Computed values

r2SCAN meta-GGA run on skutterudite IrSb3, (111)-plane biaxial strain: -0.8% finished: average volume per atom = 25.1 Å³/atom [measured: unstrained IrSb3 (Im-3): volume = 24.73 Å³/atom (diffraction)]
DD-r²SCANH run on HfSn3O8 [P-4m2], ε_[001] = -1.5%, uniaxial finished: calculated band gap = 5.29 eV
HSE06 hybrid DFT run on Ta5Au [P2/m] finished: density of states within about 0.4 eV of the Fermi energy = 0.741 states/eV per atom
r²SCAN+rVV10 run on ZrSnSe3Te [P3m1], cell parameters taken from ZrPtSe3Te (remark: without LO-TO splitting) finished: top zone-centre optical mode = 255 cm-1
MACE-MPA-0 (machine-learned potential) run on ZrNi6Si4 [P-6m2] finished: E_form = -0.67 eV per atom
DFT-LDA run on AlBN2 [Pm] finished: calculated Eg^dir = 3.083 eV
DFT (PBEsol) run on CdHgSTe [R3m] finished: E_form = -0.31 eV per atom
DFT (PBEsol) run on BaRh3B2 [P6/mmm], (0001)-plane biaxial strain: -2% (remark: without LO-TO splitting) finished: top zone-centre optical mode = 558 cm-1
revTPSS run on Zr2GeSi2 [C2/c] finished: density of states within about 0.2 eV of the Fermi energy = 0.327 states/eV per atom
PBEsol+D3 run on Ga2AlBP4 [I-42m] finished: average volume per atom = 17.7 Å³/atom
HSE06 hybrid DFT run on Sc2Y [P6/mmm] finished: E_form = 0.08 eV per atom
r²SCAN+D3(BJ) run on RbTaOI2Br2 [C2] finished: average volume per atom = 31.0 Å³/atom